Computed values

* NiO in Fm-3m: r2SCAN+U largest atomic magnetic moment 1.69 μB [expt.: ordered moment = 1.77 μB (rocksalt (cubic), antiferromagnetic, for Ni)]
* Al6 Ni2 O11 in P1: r2SCAN+U formation enthalpy -2.9 eV/atom
* Ge1 Pd1 Sc2 in P2_1/m, (100) slab: r2SCAN meta-GGA surface formation energy 1.1 J/m2
* C1 Y9 in C222_1: r2SCAN meta-GGA total magnetic moment per atom 0.6 μB per atom